Formula & Symmetry & Case & Functional & Remark & Result & lab value \\
\hline
simple cubic tin & - & starting from the Pm-3m structure & r²SCAN+D3(BJ) & - & DOS within ~0.4 eV of E$_F$ 0.545 states/eV per atom & - \\
copper(I) fluoride & I4/mmm & - & rev-vdW-DF2 & - & DOS within ~0.2 eV of E$_F$ 0.614 states/eV per atom; average electron speed at the Fermi level 1.838 10⁵ m/s; spin polarisation in the vicinity of the Fermi level -25.28 %; largest atomic spin magnetic moment 0.057 μ_B & - \\
TaMoTe4 & - & sheet & PBE & - & DOS within ~0.2 eV of E$_F$ 0.704 states/eV per atom & - \\
rock-salt scandium nitride & - & - & r2SCAN & - & average volume per atom 11.5 Å³ per atom & volume 11.39 Å³/atom (diffraction) \\
Zn$_4$GeSiO$_8$ & I$\bar{4}$ & - & rigid-ion Morse (force field) & - & compression modulus 137 GPa & - \\
carbon dioxide & Ima2 & - & MACE-MPA-0+D3(BJ) (machine-learned potential) & - & ΔH$_f$ -1.02 eV per atom & - \\
ScRuGe & P$\bar{6}$2m & under biaxial strain of -3.6% in the (0001) plane & r2SCAN & - & unit cell dimension a 6.712 Å; lattice parameter c 3.626 Å; density ρ 7.700 g/cc; mean distance to the closest neighbouring atom 2.575 Å; smallest first-neighbour distance of scandium 2.724 Å; longest center-to-vertex distance in the Sc coordination polyhedron 3.002 Å & unstrained ScRuGe (P-62m): a = 6.948 Å (Guinier powder X-ray diffraction) \\
Sn4Ge4Te9S3 & P1 & -1.5% uniaxial strain along [100] & rVV10 & - & unit cell dimension a 7.654 Å; lattice parameter b 8.061 Å; lattice parameter c 10.73 Å; density ρ 5.183 g/cc; mean distance to the closest neighbouring atom 2.575 Å; smallest first-neighbour distance of sulfur 2.279 Å & - \\
GeSi$_2$ & Imm2 & at 2 GPa & r2SCAN & - & average volume per atom 20.4 Å³ per atom & - \\
ferroelectric orthorhombic zirconia & - & - & optB88-vdW & - & average volume per atom 11.6 Å³ per atom & volume 11.28 Å³/atom (diffraction) \\
Ga2AlSb3 & I-4m2 & +1.5% shear strain between [110] and [001] & PET-OMAD-S (machine-learned potential) & - & strain energy per atom 0.738 meV per atom; shear stress 0.543 GPa & - \\
ScAl$_3$O$_6$ & P$\bar{3}$m1 & under biaxial strain of -1% in the (0001) plane & rigid-ion Morse (force field) & - & average volume per atom 9.4 Å³ per atom & - \\
strontium chromium rhenium oxide & Fm$\bar{3}$m & (111)-plane biaxial strain: +3%, cell clamped out of plane & PBE & doubtful & mean distance to the closest neighbouring atom 2.162 Å; smallest first-neighbour distance of oxygen 1.999 Å; longest center-to-vertex distance in the O coordination polyhedron 2.016 Å & - \\
NiPdSi$_2$ & P2$_1$/m & - & SevenNet-0 (machine-learned potential) & without LO-TO splitting & highest optical phonon frequency at Γ 349 cm⁻¹ & - \\
copper antimony ditelluride & R$\bar{3}$m & - & r2SCAN & doubtful: it includes the strain energy of another functional's geometry & ΔH$_f$ 0.00 eV per atom & - \\
Mg2Hf3O8 & P63mc & - & PBE & doubtful & hole effective mass m$_h$* harmonically averaged over directions 3.535 mₑ & - \\
ZrSiGe$_2$ & P$\bar{4}$m2 & - & r2SCAN & - & lowest zone-centre optic mode frequency (negative when imaginary) 34.33 cm⁻¹ & - \\
Mn$_2$SeO$_4$ & Fddd & - & PBE+U & - & largest atomic spin magnetic moment 4.610 μ_B & - \\
Ta$_3$W$_2$C$_5$ & R$\bar{3}$m & under biaxial strain of -1.5% in the (0001) plane & r2SCAN & - & strain energy per atom 10.62 meV per atom; direction-averaged in-plane stress σ$_{ip}$ (positive for tension) -10.40 GPa & - \\
LiNbO3-type manganese titanate & - & (0001)-plane biaxial strain: +3%, cell clamped out of plane & r2SCAN & - & mean distance to the closest neighbouring atom 1.936 Å; smallest first-neighbour distance of titanium 1.878 Å; longest center-to-vertex distance in the Ti coordination polyhedron 1.878 Å & - \\
β-indium(III) iodide & - & under biaxial strain of -3% in the (001) plane & r²SCAN+D3(BJ) & - & longest center-to-vertex distance in the In coordination polyhedron 2.858 Å; ε$_{zz}$ (z normal to the (001) plane) 3.026 % & - \\
W$_4$Ni$_3$ & Fmm2 & - & PET-OMat-S (machine-learned potential) & - & lowest zone-centre optic mode frequency (negative when imaginary) 44.05 cm⁻¹ & - \\
NaAgPdH$_4$ & P4/nmm & - & SevenNet-l3i5 (machine-learned potential) & - & frequency of the highest optical mode at Γ in the computed cell 1719 cm⁻¹; E − E(I$\bar{4}$m2 ordering) 5.556 meV per atom & - \\
yttrium orthoferrite & Pm$\bar{3}$m & at the lattice parameters of YAlO$_3$ & PBE & - & DOS within ~0.2 eV of E$_F$ 0.487 states/eV per atom; spin polarisation in the vicinity of the Fermi level -67.70 %; largest atomic spin magnetic moment 2.126 μ_B & - \\
beta′-AgZn & Pm$\bar{3}$m & - & PBEsol & - & average volume per atom 15.2 Å³ per atom & volume 15.72 Å³/atom (diffraction) \\
Ba$_2$TiNbO$_6$ & P4/mmm & at 10 GPa & PBE & - & DOS within ~0.2 eV of E$_F$ 0.187 states/eV per atom & - \\
SnGeSb$_4$S$_8$ & - & 2D slab & HSE03 & - & calculated E$_g$ (direct) 0.941 eV & - \\
TaNb$_2$N$_3$ & P$\bar{6}$m2 & uniaxial [11$\bar{2}$0] strain of +2%, laterally clamped & PBEsol & - & mean distance to the closest neighbouring atom 2.217 Å; smallest first-neighbour distance of tantalum 2.215 Å; longest center-to-vertex distance in the Ta coordination polyhedron 2.230 Å & - \\
PbFCl-type lanthanum oxychloride & - & - & GW (G₀W₀@PBEsol) & - & calculated E$_g$ (direct) 6.992 eV & - \\
CsCl-type cesium bromide & Pm$\bar{3}$m & under biaxial strain of -2.4% in the (110) plane & HSE06@PBE & - & calculated band gap 5.80 eV & unstrained CsBr (Pm-3m): band gap 7.3 eV \\
CeY & R$\bar{3}$m & - & PET-OMat-S (machine-learned potential) & - & average volume per atom 30.9 Å³ per atom & - \\
yttrium orthoaluminate & Imma & uniaxial strain ε = -1.5% along [100] & PET-OMAD-S (machine-learned potential) & - & average volume per atom 10.0 Å³ per atom & unstrained YAlO3 (P63/mmc): volume 12.34 Å³/atom (diffraction) \\